Computed values

Ba2Ag2ZnO2Se2 [I4/mmm] | SevenNet-0+D3(BJ) (machine-learned potential) | V/N: 20 Å³/atom
Sn2S3Se [P-1], -2.4% biaxial strain in the (001) plane | r2SCAN+D3(BJ) | V/N: 23 Å³/atom
Bi2GeO5 [Cmc21], ε_biax = -2% in the (100) plane | DFT-PBEsol | V/N: 14 Å³/atom; vs lab value: unstrained Bi2GeO5 (Cmc21): volume 14.46 Å³/atom (diffraction)
PtS [P42/mmc] | PET-OMat-S (machine-learned potential) | V/N: 19 Å³/atom; vs lab value: volume 18.36 Å³/atom (diffraction)
Y3Sc2AlN6 [Pmm2] | DFT-HSE06 | V/N: 13 Å³/atom
C18H12Br4 [P-1] | HSE06+D3(BJ) | V/N: 13 Å³/atom
KScRu2O6 [P4/mmm] | vdW-DF-cx | V/N: 11 Å³/atom
ZrTa6C7 [C2/m], +1% biaxial strain in the (001) plane | DFT-r2SCAN | V/N: 12 Å³/atom
CuNb13O33 [C2/m], ε_biax = +4.5% in the (100) plane | PET-MAD-S 1.6 (machine-learned potential) | V/N: 15 Å³/atom; vs lab value: unstrained CuNb13O33 (C2/m): volume 14.04 Å³/atom (294 K, diffraction)
GeBi2Sb2Te7 [P-3m1], uniaxial [11-20] strain of -2.25% | rev-vdW-DF2 | V/N: 32 Å³/atom
Ir3Co [I4/mmm] | DFT (LDA) (remark: doubtful) | V/N: 13 Å³/atom
Cd4Hg3Se3Te4 [R3m] | Stillinger-Weber (force field) | V/N: 31 Å³/atom
Mg8Pd2Ag4SnSi [C2/m], at a pressure of 6 GPa | DFT-r2SCAN | V/N: 17 Å³/atom
Ti5Co [Cmmm] | DFT-r2SCAN | V/N: 16 Å³/atom
In2CoNiBi2 [R3m] | MACE-MPA-0 (machine-learned potential) | V/N: 22 Å³/atom
MoWIr6Ge8 [R3], at 4 GPa | SevenNet-l3i5 (machine-learned potential) | V/N: 15 Å³/atom